rhombohedral ordered In0.4Al0.6P0.4As0.6 (R3m), 2 GPa by HSE06+D3(BJ) → theoretical minimum direct band gap 1.797 eV
rhombohedral SbGaS3 (R3c), 0.5 GPa by PBE0@PBE → theoretical minimum direct band gap 2.098 eV
tetragonal Sn2HfSr3O9 (P4/mmm) by HSE06@PBE → theoretical minimum direct band gap 4.042 eV
rhombohedral alumina (R3m) by PBE → theoretical minimum direct band gap 3.978 eV; vs measured: Al2O3 (hR10, R-3c): band gap 8.7 eV (ceramic, >99% purity)
trigonal ordered GaTe0.25Se0.75 (P3m1), (0001) plane strained biaxially by +1%, remaining dimensions unchanged by HSE06@PBE → theoretical minimum direct band gap 0.883 eV
trigonal Zn2MgO3 (P3m1), biaxially strained by -1.5% in the (10-10) plane by HSE06@PBE → theoretical minimum direct band gap 2.878 eV; vs measured: Zn2MgO3 (alloy, P63mc): band gap 3.99 eV (film, optical transmission)
trigonal Si6GeC5 (P31m), biaxially strained by +1% in the (0001) plane by LDA → theoretical minimum direct band gap 1.697 eV
rhombohedral MoSTe (R3m) by PBE+D3(BJ) → theoretical minimum direct band gap 1.270 eV
cubic tin(IV) iodide (P-43m) by HSE06 → theoretical minimum direct band gap 1.862 eV; vs measured: SnI4 (Pa-3): optical gap 2.6 eV (film, UV-vis absorption)
InGaN2 (P3m1), +1.5% biaxial strain in the (0001) plane, other dimensions held by LDA → theoretical minimum direct band gap 0.384 eV; vs measured: In0.5Ga0.5N (alloy, wurtzite, P63mc): band gap 1.75 eV (film, 295 K, optical absorption)
BaSb2O6 (P-31m) by GW (G0W0 from PBE) → theoretical minimum direct band gap 4.892 eV
monoclinic ordered GaP0.75As0.25 (Cm), [010] axis strained uniaxially by +3% by HSE06@PBE → theoretical minimum direct band gap 1.692 eV
LiAsSe2 (C2/m) by HSE06@PBE → theoretical minimum direct band gap 0.718 eV; vs measured: LiAsSe2 (Cc): band gap 1.11 eV (powder)
rhombohedral bismuth ferrite (R3c), 7.5 GPa by HSE06 → theoretical minimum direct band gap 3.423 eV, max. atomic spin moment ms 3.880 Bohr magnetons; vs measured: BiFeO3 (R3c): ordered moment 3.9 μB (for Fe, give or take 0.2, including the spin that spreads onto neighbouring oxygen, at 5 K, by inelastic neutron scattering, on a single crystal)
rhombohedral ordered K0.5Li0.5TaO3 (R3), (0001) plane strained biaxially by +2.4%, remaining dimensions unchanged by HSE06@PBE → theoretical minimum direct band gap 4.573 eV
orthorhombic ordered Sn0.5Ge0.5O2 (Cmmm) by HSE06@PBE → theoretical minimum direct band gap 2.346 eV